Calculated properties

| compound | space group | theory | result | measured |
|---|---|---|---|---|
| Ni3TeO6 | R-3 | r2SCAN+U | V/N 11 A^3/atom | Ni3TeO6 (R3): volume = 10.37 Å³/atom (292 K, diffraction) |
| Dy2RuGa6 | Fm-3m, #225 | rev-vdW-DF2 | crystal density 8.47 g/cm3; energy above the convex hull of competing phases 29 meV per atom; total DOS at the Fermi energy 0.53 per eV per atom | - |
| La2Cr2As2O3 | I4/mmm, #139 | r²SCAN | magnetization M 0.0 Bohr magnetons per atom | - |
| Ba4As3 | I-43d, #220 | HSEsol | maximum on-site magnetic moment 0.15 μB; μ0M 0.03 T | - |